Calculated properties

r2SCAN+U run on CuZnO2 (P4_2/mmc, No. 131), temperature: 300 finished: relative weight of four-phonon processes in the scattering of heat-conducting phonons at room temperature (r2SCAN+U Boltzmann transport) = 11.0 %, thermal-conductivity-weighted median phonon mean free path Λ50 at room temperature (Boltzmann transport, r2SCAN with Hubbard U) = 41.7 nm, Δκ_lat/κ_lat on full isotopic enrichment of every element (r2SCAN+U, 300 K) = 5.3 %
r2SCAN+U run on Zr4TiO5 (P31m, No. 157) finished: shear modulus μ = 126 GPa, Young's modulus of elasticity = 311 GPa
HSE06 run on terbium metaborate (TbB3O6) (C2, No. 5) (remark: 4f levels left out) finished: theoretical min. direct gap = 6.87 eV
r2SCAN+rVV10 run on K3C4S (R-3m, No. 166) finished: resistivity scaling figure of merit ρ0 × λ = 58.2 10⁻¹⁶ Ω m², (ρλ)_min (best transport axis) = 38.8 10⁻¹⁶ Ω m², charge-current spin polarization Pj (majority spin positive) = 0.00 %
r2SCAN run on CaAuAl (Pnma, No. 62) finished: magnetic moment = 0.00 Bohr magnetons per atom
r2SCAN run on CuNi8F24 (Pmmm) finished: largest site-resolved magnetic moment = 1.14 Bohr magnetons, net magnetization = 0.28 T, modulus of the electron spin polarization P(EF) = 100 %, energy advantage of parallel spin alignment over the best alternative arrangement = -5 meV per magnetic atom
anisotropic Eliashberg theory in r2SCAN run on Li5B6C6 (P-31m), spin-orbit: if heavy finished: r2SCAN superconducting critical temperature from the anisotropic Eliashberg equations with any spin–orbit coupling (SOC) correction applied = 61.6 K
PBEsol run on TiTa3C2N2 (R-3m, No. 166) finished: theoretical VBM–CBM gap = 0.00 eV
r2SCAN run on SrMgPtO4 (Pnma, No. 62) finished: theoretical VBM–CBM gap = 1.83 eV
r2SCAN+rVV10 run on Na4Li7CuP4 (P-43m, No. 215) finished: formation energy per atom = -0.57 eV atom⁻¹
r2SCAN run on Bi2ThO4F2 (C2/c, No. 15) finished: shear modulus μ = 33 GPa, Young's modulus of elasticity = 70 GPa
r2SCAN+rVV10 run on LaCo4Sn3Sb9 (R3, No. 146) finished: decomposition energy (negative if stable) = -12 meV atom⁻¹
r2SCAN run on Cs3Na2TlV2O8 (Pm), (10-1) surface finished: surface formation energy = 0.28 J/m^2
r2SCAN+U run on Ba4SrFeW2O12 (P2/m, No. 10) finished: shear modulus μ = 49 GPa, Young's modulus of elasticity = 130 GPa
HSE06 run on Ag2CdGa12Te20 (R3) finished: theoretical min. direct gap = 1.59 eV
r2SCAN+rVV10 run on TmS (Fm-3m) finished: K0 = 116 GPa
HSE06 run on CdTe2 (Pa-3) finished: theoretical VBM–CBM gap = 1.07 eV; vs experimental value: CdTe2 (Pa-3): band gap = 1.08 eV (film, indirect gap)
r2SCAN run on CaTaN2 (Fd-3m) finished: atomic volume = 12.0 Å³ per atom
LDA run on RbAuZn (P-3m1, No. 164), (01-13) facet finished: surface formation energy = 0.49 J/m^2
r2SCAN+U run on Cu3O4 (P4/m) finished: magnetic moment = 0.00 Bohr magnetons per atom
r2SCAN run on Pd4H3 (Cmmm, No. 65), (021) facet finished: surface formation energy = 0.79 J/m^2
r2SCANh run on CdTiO3 (Pnma) finished: optical dielectric constant = 5.92, lowest Γ-point optical vibrational wavenumber = -109 cm⁻¹, max. Gamma-point phonon frequency (incl. LO/TO splitting) = 799 cm⁻¹
PBEsol run on TiTaN2 (P6_3/mmc, No. 194), (10-11) facet finished: surface formation energy = 2.31 J/m^2
HSE06 run on LiInSb4 (F222, No. 22) finished: theoretical min. direct gap = 1.37 eV